Computed values

compound; space group; lab value; theory; ΔE_f [eV atom⁻¹]
cubic Laves phase GdIr₂; -; formation enthalpy = -210 kJ/mol (powder, direct synthesis calorimetry); HSEsol; -0.82
AgGaTe₂; I4̄2d; formation enthalpy = -140.2 kJ/mol; PBE0; -0.41
Cs₅P₅Se₁₂; P4̄; -; SCAN; -0.72
klockmannite CuSe; P6₃/mmc; formation enthalpy = -39.6 kJ/mol (at 298 K, by calorimetry); vdW-DF-cx; -0.08
ZrSi2; Cmcm; formation enthalpy = -162 kJ/mol; RPBE; -0.63
CaCl2-type Br₂Ca; -; formation enthalpy = -682.8 kJ/mol; revPBE+D3; -2.09
D023 Al₃Zr; -; formation enthalpy = -206 kJ/mol (at 298 K, by solution calorimetry); rVV10; -0.48
La5Si3; I4/mcm; -; revTPSS; -0.68